First-principles data

According to hybrid DFT (HSE06), CaCu2Se4 (I4_1/a) (pressurized to 1 GPa) has a theoretical band-gap energy of 0.0 eV.
At the HSE06+D3 level, alpha-CF4 (C2/c) shows a theoretical band-gap energy of 11.8 eV.
At the r²SCAN+D3(BJ) level, C6H8In2O4 (P-1) shows a theoretical band-gap energy of 3.5 eV.
At the HSE06+D3(BJ) level, SnGeSeTe3 (Cmc21) shows a theoretical band-gap energy of 0.0 eV.
According to hybrid DFT (HSE06), CsCrTe2 (R3m) has a theoretical band-gap energy of 1.0 eV.
At the hybrid DFT (HSE06) level, MnI3 (P6_3/mcm) shows a theoretical band-gap energy of 0.0 eV.
At the DFT (r2SCAN) level, Sc3O (P6_3/mcm) shows a theoretical band-gap energy of 0.0 eV.
At the hybrid DFT (HSE06) level, WMo3 (Fm-3m) (at 5 GPa) shows a theoretical band-gap energy of 0.0 eV.
According to hybrid DFT (HSE06), MnFe8Pd2Ni (Pmm2) (uniaxial [001] strain of +1.2%) has a theoretical band-gap energy of 0.0 eV.
According to DFT (LDA), NbRu3O8 (C2/m) has a theoretical band-gap energy of 0.0 eV.
According to HSEsol, LuInSn2 (P4/nmm) ([110], [001] shear strain component = +3%) has a theoretical band-gap energy of 0.0 eV.
At the hybrid DFT (HSE06) level, CoPt3Ni4 (Imm2) ((100) biaxial strain, ε∥ = +2%, ε⊥ = 0) shows a theoretical band-gap energy of 0.0 eV.
According to hybrid DFT (HSE06), Pb6SiSe8 (F-43m) has a theoretical band-gap energy of 2.5 eV.
At the HSE06+D3 level, XeF4 (I4/m) (pressurized to 4 GPa) shows a theoretical band-gap energy of 5.0 eV.
At the DFT (r2SCAN) level, Co3N (P6_322) ((11-20) in-plane biaxial strain of -1%) shows a theoretical band-gap energy of 0.0 eV.
At the DFT (LDA) level, AgCdPS4 (I-4) shows a theoretical band-gap energy of 1.7 eV.
At the hybrid DFT (HSE06) level, ordered Hg0.75Zn0.25Se (Amm2) ((100) in-plane biaxial strain of +1%) shows a theoretical band-gap energy of 0.2 eV.
According to PBEsol+SOC, CoReS4 (Cmmm) has a theoretical band-gap energy of 0.0 eV.
According to rev-vdW-DF2, CuSn4 (P3_121) has a theoretical band-gap energy of 0.0 eV.
At the DFT-PBEsol level, Sb2RuFeO6 (Cm) (-4.5% uniaxial strain along [100], other dimensions held) shows a theoretical band-gap energy of 0.0 eV.
According to HISS, CoNi4Cu4In3 (P3m1) (pressurized to 3 GPa) has a theoretical band-gap energy of 0.0 eV.
According to DFT (LDA), NaSrHgBi (F-43m) ((001) in-plane biaxial strain of -3%) has a theoretical band-gap energy of 0.2 eV.
As measured, Xe (Fm-3m) has a band gap of 9.3 eV (exciton series limit in absorption and reflection). According to DSH, Xe (Im-3m) has a theoretical band-gap energy of 10.3 eV.
At the rev-vdW-DF2 level, Pb2As2S3Po2 (P-3m1) (remark: doubtful: the gap is so narrow that the bands may be crossed or inverted) shows a theoretical band-gap energy of 0.1 eV.
As measured, Sr2YTaO6 (P21/c) at ambient pressure has an optical gap of 4.7 eV (at room temperature, from the onset of optical absorption). According to hybrid DFT (HSE06), Sr2YTaO6 (P2_1/c) (pressurized to 8 GPa) has a theoretical band-gap energy of 5.6 eV.
At the hybrid DFT (HSE06) level, Zr2Nb2Ge3 (C2/m) ((001) in-plane biaxial strain of +0.75%) shows a theoretical band-gap energy of 0.0 eV.
As measured, CdSiAs2 (chalcopyrite, I-42d) at ambient pressure has a band gap of 1.55 eV (298 K, direct). According to PBEsol0, chalcopyrite CdSiAs2 (I-42d) (pressurized to 1 GPa) has a theoretical band-gap energy of 2.1 eV.
According to SCAN0, Ga6TeSe2S3 (P3m1) has a theoretical band-gap energy of 1.7 eV.
At the hybrid DFT (HSE06) level, Cd2SnS2Te (P-3m1) (on the lattice of Pb2SnS2Te) shows a theoretical band-gap energy of 0.3 eV.
At the DD-PBE0 level, CaSn2O5 (C2/c) shows a theoretical band-gap energy of 4.0 eV.
According to sX-LDA, MgAg2GeSe4 (P1) has a theoretical band-gap energy of 0.9 eV.
According to GW (G0W0@r²SCAN), C6H8B2O4 (P-1) ((010) biaxial strain, ε∥ = +2.4%, ε⊥ = 0) has a theoretical band-gap energy of 5.9 eV.